First-principles data

In the lab, Cs3Bi2Br9 (P-3m1) shows a band gap of 2.5 eV and an optical gap of 2.66 eV (powder, diffuse reflectance).
Q: What does r2SCAN+rVV10 give for Cs₃Bi₂Br₉ [P-3m1, #164]?
A: The calculated least direct gap is 2.78 eV and the calculated band gap with spin-orbit coupling is 1.91 eV.

Q: What does r2SCAN meta-GGA give for Sr2PuO5 [C2/c]?
A: The calculated least direct gap is 0.95 eV and the calculated band gap with spin-orbit coupling is 0.84 eV.

Q: What does HSE06 hybrid DFT give for RbHPO₃F [P2₁/c, #14]?
A: The calculated least direct gap is 7.15 eV and the calculated band gap with spin-orbit coupling is 7.15 eV.

Task: estimate the HSE06 hybrid DFT result for ThZrN₂Te [P2₁/m, #11].
Answer: calculated least direct gap 2.53 eV, calculated band gap with spin-orbit coupling 1.76 eV and calculated least direct gap with spin-orbit coupling 2.43 eV

Task: estimate the HSE06 hybrid DFT result for Ba₂CmRuO₆ [Fm-3m, #225].
Answer: calculated least direct gap 1.65 eV

Q: What does HSE06 hybrid DFT give for Na₂MoO₂F₄·H₂O [P2₁2₁2₁, #19]?
A: The calculated least direct gap is 5.38 eV and the calculated band gap with spin-orbit coupling is 5.34 eV.

Task: estimate the r2SCAN+U result for YRhNpO₆ [P-31c, #163].
Answer: calculated least direct gap 1.80 eV and calculated band gap with spin-orbit coupling 1.60 eV

Q: What does r2SCAN+U give for RbLa₂CoO₅ [P4/mbm, #127]?
A: The calculated least direct gap is 2.31 eV.